* Ta2CoIrSi2 in P-4m2: SevenNet-0 (machine-learned potential) volume 16 Å³/atom
* AuNi2Pt2Sc in #44, +2.4% biaxial strain in (001), no Poisson relaxation: DFT-PBEsol density of states within about 0.2 eV of the Fermi level 0.886 states/eV per atom, energy relative to the unstrained cell 22.06 meV/atom, mean in-plane stress, positive in tension 9.373 GPa
* As3LiO8 in #12, biaxially strained by +1.5% in the (001) plane: DFT (r2SCAN) lattice constant a 8.015 Å, lattice constant b 5.364 Å, lattice constant c 6.581 Å, density 4.232 g/cm³, mean distance to the nearest neighbour 1.726 Å, shortest distance from O to its first shell of neighbours 1.622 Å
* ScTaZn4 in #186: r2SCAN-L formation energy -0.1 eV/atom
* Li7Pt in #225, biaxially strained by +1% in the (001) plane: hybrid DFT (HSE06) calculated band gap 0.0 eV
* Au2Pd2Sn in #156: DFT-PBEsol volume 18 Å³/atom
* LuN4Ti3 in #194: DFT (r2SCAN) formation energy -1.9 eV/atom
* Mg3Se2Te in #71: DFT (r2SCAN) (remark: doubtful) electron effective mass 0.28 m_e
* η2-AlCu, biaxially strained by +1.5% in the (001) plane: DFT-PBEsol volume 14 Å³/atom [observed: unstrained AlCu (C2/m): volume 14.03 Å³/atom (diffraction)]
* PtAs2 in Pa-3: BLYP volume 20 Å³/atom [observed: volume 17.71 Å³/atom (diffraction)]
* Hg3Te7Zn4 in #8: SevenNet-l3i5 (machine-learned potential) shear modulus (Hill average) 15.62 GPa, Young's modulus (Hill average) 41.39 GPa, Poisson's ratio (Hill average) 0.325, longitudinal speed of sound in a polycrystal 3.064 km/s, transverse speed of sound in a polycrystal 1.561 km/s, elastic Debye temperature 163.2 K
* B4Ni in #166: PBEsol+DMFT largest lasting moment of a d shell in the paramagnet 0.017 μB, largest instantaneous moment of a d shell 1.050 μB, mass enhancement of the quasiparticles 1.058
* Al2SSe2 in #9, ε_[001] = -0.5%, uniaxial: GLLB-SC calculated band gap 4.8 eV
* F6RaSn in #148: PET-MAD-S 1.6+D3(BJ) (machine-learned potential) (remark: without LO-TO splitting) highest zone-center phonon 509 cm-1
* SSeSn in #46: DSH+SOC calculated band gap 3.3 eV [observed: SSeSn (alloy, P-3m1): band gap 1.59 eV (nanostructure, diffuse reflectance)]
* dicalcium pyrophosphate in #12: DFT (r2SCAN) density 2.940 g/cm³, mean distance to the nearest neighbour 1.672 Å, lattice constant a 6.874 Å, lattice constant b 9.127 Å, lattice constant c 4.659 Å, β of the conventional cell 100.8 ° [observed: Ca2P2O7 (phase not stated): density 3.09 g/cm³ (288 to 298 K)]